Computed values

crystal	symmetry	system	functional	remark	result	experimental value
trigonal Ti2V4O9	P-3c1	gap: HSE06, wavelength: 540, thickness: 500	r²SCAN+U with independent particles and HSE06's gap, at long wavelengths	-	zero-frequency IPA refractive index n(0) 2.83; static birefringence Δn (IPA) 0.529	-
InGa3Se4	P63mc	-	derived from AMSET without the carriers' screening of phonons (r²SCAN's bands fitted to HSE06's, with spin-orbit coupling), and from the phonons' Boltzmann equation (r²SCAN+rVV10)	-	ZT_max (n-type, T = 900 K, κ_ph scaled from 300 K) 0.2312	-
Li2ZrF6	P-31m	-	BSE on r²SCAN	-	X-ray linear dichroism (XLD) at the fluorine K edge 0.09 Mb; BSE core-exciton binding energy of the first F K-edge peak 4.0 eV	-
paraelectric SbSI	Pnma	-	r²SCAN+D4	-	V/N 30.6 Å3/atom	volume 29.73 Å³/atom (diffraction)
tetragonal PrCu2Sn2	P4/nmm	-	r2SCAN	-	crystal density 7.96 g/cm^3; energy relative to the most stable decomposition products -19 meV/atom; electronic DOS g(E_F) 0.33 per eV per atom	-
tetradymite-type Sb2Te2Se	R-3m	-	r²SCAN+rVV10	-	incompressibility 31 GPa	bulk modulus 44 GPa (powder, high-pressure X-ray diffraction)
orthorhombic Al2VO5	Cmcm	start: HSE06	spin-polarised G0W0 from HSE06 (with r²SCAN+U's spin-orbit coupling added)	-	HSE06+G0W0 band gap with spin-orbit coupling 2.86 eV; CBM spin splitting (G0W0+SOC, HSE06 starting point) 0.67 eV; energy of the lowest unoccupied d state above the CBM (G0W0 on HSE06, with SOC) 0.00 eV	-
MgSi23	Pm-3n	(310) surface	r2SCAN	perhaps lowered by a distortion	γ_surf 1.13 J m⁻²	-